Calculated properties

monoclinic OsSc2Si2 [C2/m, No. 12] / r2SCAN meta-GGA / volume 17 Å³/atom
Zr2FeB3 [P63/mmc] / r2SCAN meta-GGA / computed band gap 0.0 eV
hexagonal CrLa3As5 [P6_3/mcm, No. 193] / r2SCAN+rVV10 / formation energy -1.3 eV/atom
monoclinic AuBaSb2 [P2_1/m, No. 11] / r2SCAN meta-GGA / volume 32 Å³/atom
Mn5O8 [R-3m] / HSE06 hybrid DFT / band gap by HSE06 1.55 eV
Sr2(SO4)F2 [C2/c] / r2SCAN meta-GGA / net magnetic moment 0.0 μB/atom
tetragonal ordered Rb0.5Na0.5MnAs [P4/nmm, No. 129] / r2SCAN meta-GGA / volume 24 Å³/atom
hexagonal Pt3EuCa2P3 [P-62m, No. 189] / r2SCAN+rVV10 (remark: the magnetic order is undecided) / largest atomic moment 6.66 μB / magnetisation 0.43 T / size of the spin polarisation at Fermi level 35 % / lead of parallel spins over the best other order 2 meV per magnetic atom
EuCuSF [P4/nmm] / r2SCAN+U, with Eu²⁺ and U = 5 eV / position of the lowest empty 4f level by r2SCAN+U 10.1 eV / position of the highest filled 4f level by r2SCAN+U -0.5 eV
cubic MoTeS [F-43m, No. 216] / a Pourbaix diagram (r2SCAN+D4, with tabulated energies of ions and oxides) / share of its atoms other than O and H that dissolve or leave as gas at pH 0 and 0 V 67 % / volume of the solids with oxygen that it turns into at pH 0 and 0 V, over its own 0.0
monoclinic BeCa2F6 [C2, No. 5] / HSE06 hybrid DFT / computed least direct gap 9.83 eV / density 3.00 g/cm³
tetragonal BiAgCs2I6 [I4/m, No. 87] / r2SCAN meta-GGA / density 5.03 g/cm³ / energy above competing phases 15 meV/atom / cohesive energy 2.42 eV/atom
monoclinic PdLi2O3 [C2/m, No. 12] / r2SCAN meta-GGA / computed least direct gap 1.99 eV; vs expt.: band gap 2.29 eV (UV-vis diffuse reflectance)
hexagonal Pt3Ir6Ca2B6 [P6/mmm, No. 191] / r2SCAN meta-GGA / net magnetic moment 0.0 μB/atom
monoclinic TcNb4Eu5O20 [C2/c, No. 15] / r2SCAN meta-GGA / formation energy -3.0 eV/atom
cubic InAuMn [F-43m, No. 216] / r2SCAN meta-GGA / density 9.52 g/cm³ / cohesive energy 3.23 eV/atom / states at Fermi level 0.584 per eV per atom
trigonal Sr2HF7 [P-3m1, No. 164] / r2SCAN meta-GGA / density 3.13 g/cm³ / energy above competing phases 118 meV/atom / cohesive energy 3.99 eV/atom
trigonal TiK2F6 [P-3m1, No. 164] / DFT (PBE) / density 2.83 g/cm³ / energy above competing phases 13 meV/atom / cohesive energy 4.81 eV/atom; vs expt.: density 3.012 g/cm³ (trigonal)
cubic Fe5CoO8 [F-43m, No. 216] / r2SCAN+U / computed least direct gap 1.60 eV
orthorhombic PdMo2B3 [Cmcm, No. 63] / r2SCAN meta-GGA / density 8.89 g/cm³ / cohesive energy 5.95 eV/atom / states at Fermi level 0.33 per eV per atom
cubic NiFe7 [Im-3m, No. 229] / r2SCAN meta-GGA / density 8.04 g/cm³ / energy above competing phases 2 meV/atom / cohesive energy 4.71 eV/atom / states at Fermi level 0.30 per eV per atom
CdPdCl4 [P-421m] / r2SCAN+rVV10 / formation energy -1.0 eV/atom
beta-NaFeO2-type GaLiS2, gap: G0W0, wavelength: 589, thickness: 500 / G₀W₀@r2SCAN / computed band gap by G0W0 to which the spectrum is moved 4.95 eV; vs expt.: band gap 4.15 eV (orthorhombic Pna21, single crystal, optical absorption)
CsB2F7 [C2] / HSE06 hybrid DFT / formation energy -3.1 eV/atom